Simulation summary

r²SCAN predicts that Al3 Ir2 Y2 (C2/m) has a C11 of 143 GPa, a C12 of 99.6 GPa, a C13 of 69.5 GPa, a C22 of 203 GPa, a C23 of 99.7 GPa and a C33 of 205 GPa.
r²SCAN predicts that B1 Ge2 Ru3 Zr3 (P-62m) has a wavelength at the reflectance minimum of 460 nm and a R at the reflectance dip of 50 %.
r²SCAN predicts that Cu1 Sb1 Ti1 (I4/mmm) has a volume per atom of 17 Å³/atom.
r²SCAN gives Mg2 Y1 (Pnma) an average Bader volume of Y of 24.0 Å³ and an average Bader volume of Mg of 26.7 Å³.
r²SCAN predicts that Ga6 Ge5 (R-3c) has a principal component of the electric field gradient at the gallium site of -6.71 ×10²¹ V/m², an asymmetry parameter η of the Ga EFG tensor of 0.53, a size of the Ga NMR quadrupolar coupling CQ of 27.7 MHz and a highest zero-field quadrupole resonance frequency of the Ga nuclei of 14.5 MHz.
r²SCAN gives Au1 Rh1 Y3 (P2₁/c) a plasma frequency ωp of 1.87 eV, an RMS Fermi velocity of 2.16 ×10⁵ m/s, an electrical resistivity times electron MFP of 32.3 ×10⁻¹⁶ Ω m², a ħω_p,min of 1.49 eV, a maximum Drude plasma frequency of 2.19 eV and a resistivity–mean free path product along the best axis of 24.7 ×10⁻¹⁶ Ω m².
r²SCAN predicts that Hf1 Sn1 Tc1 (I4/mmm) has a Fermi-level DOS projected onto Hf 5d orbitals (per eV per Hf atom) of 0.28, a Fermi-level DOS projected onto Tc 4d orbitals (per eV per Tc atom) of 0.64, a Fermi-level DOS projected onto Sn 5s orbitals (per eV per Sn atom) of 0.007 and a Fermi-level DOS projected onto Sn 5p orbitals (per eV per Sn atom) of 0.10.
Experimentally, Cr1 Li1 O2 (R-3m) has a volume of 8.76 Å³/atom (diffraction). r2SCAN+U predicts that Cr1 Li1 O2 (Fd-3m) has a volume per atom of 9 Å³/atom.
r²SCAN gives Pd2Ag3 (P21/m) a ρ × λ (worst axis) of 17.4 ×10⁻¹⁶ Ω m².
r2SCAN+rVV10 predicts that Cs3Pb2MgBr9 (P-3m1) has a volume per atom of 37 Å³/atom.
r²SCAN predicts that Ba2 Ca1 Sr9 (P4/mmm) has a per-atom electron population of the occupied Ba(5p) states of 6.0 and a mean energy of the filled barium 5p states measured from the Fermi level of -14.76 eV.
r2SCAN+U predicts that Mg2 Ni1 O6 W1 (P2₁/c) has a ratio of bulk modulus to shear modulus of 1.99, a longitudinal sound velocity vL of 6.64 km/s, a sound velocity vT (shear mode) of 3.64 km/s, a mean sound velocity vm of 4.06 km/s, a ΘD of 559 K and a minimum lattice thermal conductivity κ_min of 1.7 W/mK.